DFT results

Formula & Symmetry & Case & Method & Remark & Result & lab value \\
\hline
BaCaAg4 & Pmma & 2 + 2 superlattice & r²SCAN & - & V/N 26.5 Å³/atom & - \\
rhombohedral Ba$_{4}$Pt$_{2}$CuAu & R3m & SL with (m, n) = (1, 1) & r2SCAN+SOC & - & density of states within about 0.4 eV of the Fermi energy 0.687 states/eV per atom & - \\
rhombohedral Ca$_{2}$Ir$_{3}$Pb & R-3m & - & r²SCAN & doubtful: it includes the strain energy of another functional's geometry & ΔE$_{f}$ -0.33 eV per atom & - \\
quaternary Heusler MnFeCoGa & - & SL with (m, n) = (1, 1) & MS-PBEl & doubtful & R at 589 nm 55.21 %; index of refraction n for 589 nm light 4.758; absorption index k at 589 nm 3.056; index of refraction n for 193 nm light 1.836; absorption index k at 193 nm 1.746 & - \\
NbVC2 & Pmmn & 2 + 2 superlattice & SevenNet-l3i5 (machine-learned potential) & - & V/N 10.3 Å³/atom & - \\
Nb2Cd3Ir3 & R-3m & 1 + 1 superlattice & LAK & - & density of states within about 0.4 eV of the Fermi energy 0.613 states/eV per atom & - \\
tetragonal Rb$_{2}$CuAuC$_{4}$ & P4/mmm & SL with (m, n) = (1, 1) & HSE06+BSE & doubtful: differences from other cells or methods may come from unequal k-meshes, smearings or other settings & E$_{B}$ of the lowest-lying direct exciton 1.044 eV; excitation energy of the lowest-lying bright excitonic state 2.248 eV; onset energy of strong light absorption (abs. coeff. 10/μm) 2.059 eV & - \\
orthorhombic WPtRhCo & Ama2 & SL with (m, n) = (1, 1) & HSE06 & - & computed bandgap 0.00 eV & - \\
LaGaTe2 & Pmn21 & - & MS-PBEl & doubtful: it includes the strain energy of another functional's geometry & ΔE$_{f}$ -1.12 eV per atom & - \\
orthorhombic RhPt$_{2}$Al$_{2}$ & Cmmm & - & PET-OMat-S (machine-learned potential) & - & shear modulus (VRH average) 46.46 GPa; E$_{VRH}$ 128.2 GPa; Hill-averaged Poisson ratio 0.380; polycrystalline longitudinal sound velocity 4.420 km s⁻¹; aggregate shear-wave velocity V$_{S}$ 1.946 km s⁻¹; elastic-constant Debye temperature T$_{D}$ 266.3 K & - \\
Al2SbAs & P-3m1 & 2 + 2 superlattice & r²SCAN & - & elastic-constant Debye temperature T$_{D}$ 289.5 K & - \\
trigonal Ba$_{2}$Cu$_{2}$BiAs & P-3m1 & SL with (m, n) = (2, 2) & r²SCAN & - & ΔE$_{f}$ -0.76 eV per atom & - \\
monoclinic CoNiCuSn & Pm & SL with (m, n) = (2, 2) & PET-OMat-S (machine-learned potential) & - & V/N 13.3 Å³/atom & - \\
orthorhombic HfTiCr$_{4}$ & Pmma & SL with (m, n) = (2, 2) & PET-OMat-S (machine-learned potential) & - & shear modulus (VRH average) 59.78 GPa; E$_{VRH}$ 162.7 GPa; Hill-averaged Poisson ratio 0.361; polycrystalline longitudinal sound velocity 5.678 km s⁻¹; aggregate shear-wave velocity V$_{S}$ 2.651 km s⁻¹; elastic-constant Debye temperature T$_{D}$ 367.6 K & - \\
monoclinic Ba$_{2}$ZnHgO$_{4}$ & P2/m & SL with (m, n) = (1, 1) & mBEEF & - & electron effective mass m* 0.69 m₀ & - \\
orthorhombic TaNbFe & Fmmm & - & r²SCAN & - & ΔE$_{f}$ 0.08 eV per atom & - \\
cubic Ti & Im-3m & - & rSCAN & - & V/N 17.2 Å³/atom & volume 17.68 Å³/atom (298 K, diffraction) \\
hcp Pd & P63/mmc & - & optB88-vdW & - & density of states within about 0.4 eV of the Fermi energy 1.980 states/eV per atom & - \\
orthorhombic Rb$_{2}$AgAuC$_{4}$ & Pmmm & SL with (m, n) = (1, 1) & PBEsol+D3(BJ) & doubtful: it includes the strain energy of another functional's geometry & ΔE$_{f}$ 0.49 eV per atom & - \\
Cu3In & Pmmn & - & r²SCAN & - & D$_{calc}$ 9.181 g/cc; mean nearest-neighbour (NN) spacing 2.585 Å; a-axis lattice constant 4.320 Å; unit-cell edge length b 5.404 Å; unit-cell parameter c 4.733 Å; average nearest-neighbor distance around In (CN = 12) 2.718 Å & - \\
orthorhombic AlGaSSe$_{2}$ & Imm2 & SL with (m, n) = (1, 1) & r2SCAN+rVV10 & - & onset energy of strong light absorption (abs. coeff. 10/μm) 3.759 eV; R at 589 nm 17.84 %; index of refraction n for 589 nm light 2.463; absorption index k at 589 nm 0.000; index of refraction n for 193 nm light 2.358; absorption index k at 193 nm 1.822 & - \\
monoclinic RbCu$_{2}$Cl$_{2}$I & P2$_{1}$/m & - & HSE06 & - & computed bandgap 3.48 eV & - \\
monoclinic BiNbO$_{4}$ & P2/c & - & mTASK & - & hole conductivity effective mass (directional harmonic mean) 0.879 m₀ & - \\
Mo2AsP & Pmm2 & 4 + 4 superlattice & r²SCAN & - & V/N 15.3 Å³/atom & - \\
cubic HfAuIn & F-43m & - & HSE12 & - & electron effective mass m* 0.31 m₀ & - \\
orthorhombic Ni$_{2}$MnFe & Pmmm & SL with (m, n) = (3, 3) & PET-OMat-S (machine-learned potential) & doubtful: it relaxed to a cell whose proportions differ from the given one's by over 8% & shear modulus (VRH average) 62.54 GPa; E$_{VRH}$ 161.4 GPa; Hill-averaged Poisson ratio 0.290; polycrystalline longitudinal sound velocity 5.113 km s⁻¹; aggregate shear-wave velocity V$_{S}$ 2.778 km s⁻¹; elastic-constant Debye temperature T$_{D}$ 406.6 K & - \\
hexagonal Zr$_{6}$FeSe$_{2}$ & P-62m & - & SCAN+rVV10 & - & V/N 19.1 Å³/atom & - \\
monoclinic TiIr$_{2}$ & C2/m & - & HSE06 & - & density of states within about 0.4 eV of the Fermi energy 0.363 states/eV per atom & - \\
monoclinic RhPtAg & P2/m & SL with (m, n) = (1, 1) & GGA-PBEsol & - & ΔE$_{f}$ 0.08 eV per atom & - \\
trigonal Cs$_{2}$MnCdBr$_{6}$ & P-3m1 & SL with (m, n) = (1, 1) & HSE06 & - & ΔE$_{f}$ -1.57 eV per atom & - \\
monoclinic Cu2SiS3 & Cc & - & SevenNet-0 (machine-learned potential) & - & ΔE$_{f}$ -0.44 eV per atom & - \\
La2Ir3NiAs2P2 & P-4m2 & 1 + 1 superlattice & r²SCAN & - & V/N 17.6 Å³/atom & - \\